Eu2Pb (Pnma): calculated and measured properties

Volume
- calculated, r2SCAN: 34.13 Å³/atom
- expt.: 35.52 Å³/atom (diffraction)